DFT results

## trigonal BaSrPt2As2 (space group P-3m1)
PBE results
remark: doubtful
density of states N(E) averaged over approximately E_F ± 0.4 eV: 0.489 states/eV per atom

## tetragonal Pb2SSe (space group P4/mmm), (110) facet, 12.0-Å-thick slab
TPSS results
valence band maximum below the vacuum level: 4.35 eV

## HfTa2C3, (001) film, about 10 Å thick ({110} on the underlying cubic axes), with Al for the outermost Ta
PBE results
theoretical VBM–CBM gap: 0.00 eV

## trigonal TaSi3C4 (space group P3m1), neutral vacant Ta site, pure-element reservoirs, 32-atom supercell
LDA results
remark: doubtful: it includes the strain energy of another functional's geometry
formation energy: 4.23 eV

## ThTe2I2 (space group C2/m)
HSE06 results
theoretical VBM–CBM gap: 1.48 eV

## orthorhombic HfTiNi2Sn2 (space group Pmn21), Sn-site Bi (next to 4 Hf, 4 Ni and 2 Ti), site fraction 1/8
PBE results
substitutional energy: 0.91 eV

## thortveitite (scandium pyrosilicate)
LDA results
orientationally averaged electronic relative permittivity ε_r,∞: 3.598

## monoclinic gallium sesquioxide, (100) facet, 11.9-Å-thick slab
WC results
electron affinity: 5.13 eV
experiment: electron affinity 4 eV (single crystal, (100) face, photoemission spectroscopy)

## MoWS4 (space group P-6m2), neutral Mo interstitial, under -1% of biaxial strain in the (0001) plane, 24-atom cell, from the pure elements
MACE-MPA-0 (machine-learned potential) results
remark: doubtful: it includes the strain energy of another functional's geometry
formation energy: 1.43 eV

## orthorhombic Fe3Co2Ni (space group Cmmm)
MEAM (force field) results
remark: doubtful: it relaxed to a cell whose proportions differ from the given one's by over 8%; without LO-TO splitting
highest phonon wavenumber at q = 0 (without LO–TO splitting): 305 cm⁻¹

## HfZrN2 (space group P-6m2), Se substituting for N, 25% Se
PBE results
density of states N(E) averaged over approximately E_F ± 0.4 eV: 0.422 states/eV per atom

## trigonal Al3PAsSb (space group P3m1)
MS2 results
theoretical largest spacing between adjacent energy levels near the Fermi level: 0.839 eV
theoretical energy separation between the highest filled and lowest empty states: 0.839 eV

## wurtzite ZnTe (space group P63mc)
SevenNet-l3i5 (machine-learned potential) results
volume: 29.7 Å^3/atom
experiment: volume 27.59 Å³/atom (diffraction)

## Ti2SnO6 (space group C222)
PBEsol results
E_f: -2.47 eV per atom

## ScNbB2 (space group Pmn21), (100) surface, 7.9 Å film
PBE results
surface energy: 2.48 J/m²

## trigonal In2SeS (space group P3m1)
GW (G0W0@PBE) results
theoretical VBM–CBM gap: 1.03 eV

## monoclinic NbV3O8 (space group C2/m)
r2SCAN results
density of states N(E) averaged over approximately E_F ± 0.4 eV: 0.392 states/eV per atom
electron spin polarization in an energy window around E_F: 99.75 %
largest local magnetic moment (spin contribution): 1.097 μB

## NiSi, (001) film, about 8 Å thick
PBEsol results
work function: 4.56 eV

## Ni2Cu3, (001) film, about 13 Å thick ({110} on the underlying cubic axes)
PBE results
length of lattice vector a: 2.526 angstrom
unit-cell parameter b: 3.583 angstrom
⟨d_NN⟩: 2.464 angstrom
geometric thickness (center to center of the outermost atoms): 11.21 angstrom

## ferroelectric LiTaO3 (space group R3c), (11-20) surface, 10.3 Å film
r2SCAN+D3(BJ) results
electron affinity: 3.24 eV

## monoclinic Hf2ZrS4Se2 (space group Cm)
r2SCAN+D3(BJ) results
volume: 23.5 Å^3/atom

## rhombohedral MgZnO2 (space group R3m)
HSE03 results
theoretical VBM–CBM gap: 2.94 eV
experiment: Mg0.5Zn0.5O (alloy): band gap 4.5 eV (film)

## monoclinic HgMgZn4S4Se2 (space group Cm)
PW91 results
conduction-band effective mass: 0.15 m_0

## tetragonal GeSiO4 (space group P-421m), (100) facet, 4.4-Å-thick slab
PBE results
⟨d_NN⟩: 1.679 angstrom
slab thickness between the outermost nuclei: 3.809 angstrom
closest atom–atom distance: 1.629 angstrom